Calculated properties

HSE06 hybrid DFT gives the (110) surface of BaZn2 in Imma (8.4 Å film) a density of states within about 0.2 eV of the Fermi level of 0.637 states/eV per atom.
r2SCAN meta-GGA predicts that the SrHSBr (11-20) surface in P63mc (film 9.3 angstroms in thickness) has an ionization potential of 6.27 eV.
PET-OMat-S (machine-learned potential) gives Fe3CoPd4Mn4Ni4 in P2/m a transverse speed of sound in a polycrystal of 2.425 km/s and an elastic Debye temperature of 343.9 K.
mTASK gives a neutral Ga-on-Al antisite in GaAlSe3 in R3c (30-atom supercell) a computed widest gap near the Fermi level of 1.175 eV and a computed gap between filled and empty levels of 1.175 eV.
DFT (PBEsol) gives SrLaSi4 in I-4m2 a density of states within about 0.4 eV of the Fermi level of 0.355 states/eV per atom.
rMS-RPBEl gives Y8Ru in P-62m a density of states within about 0.4 eV of the Fermi level of 1.269 states/eV per atom.
r2SCAN meta-GGA gives the La2CoSi (11-20) surface in R3m (film 6.1 angstroms in thickness) a mean distance to the nearest neighbour of 2.536 Å, a distance between the film's outermost nuclei of 4.292 Å and a shortest distance between two atoms of 2.210 Å.
r2SCAN meta-GGA gives Pb substituting for Nb (12-fold site) in Nb3B2 in P4/mbm (4.17% Pb) a lattice constant a of 6.224 Å, a lattice constant c of 3.310 Å, a mean distance from the doped site to its 12 nearest neighbours of 2.812 Å and a change in volume per atom of 1.006 %.
PET-OMat-S (machine-learned potential) predicts that Nb3Mo2CrC6 in C2/m has a shear modulus (Hill average) of 153.4 GPa, a Young's modulus (Hill average) of 388.5 GPa, a highest zone-centre vibration of the computed cell of 694.2 cm⁻¹, a Poisson's ratio (Hill average) of 0.266, a longitudinal speed of sound in a polycrystal of 7.974 km/s and a transverse speed of sound in a polycrystal of 4.503 km/s.
r2SCAN meta-GGA predicts that Ti4GeC2Bi in P-6m2 has a density of states within about 0.2 eV of the Fermi level of 0.549 states/eV per atom.
DFT (PBEsol) predicts that a neutral Pd vacancy in BaPd2Al in R-3m (52-atom cell) has a density of states within about 0.4 eV of the Fermi level of 0.477 states/eV per atom.
DFT (PBEsol) gives Sc substituting for Ag in delafossite silver indium oxide in R-3m (1 out of 7) a computed widest gap near the Fermi level of 0.348 eV and a computed gap between filled and empty levels of 0.020 eV. Experimentally, undoped AgInO2 (3-layer polytype, R-3m) has a band gap of 2.05 eV (powder, diffuse reflectance).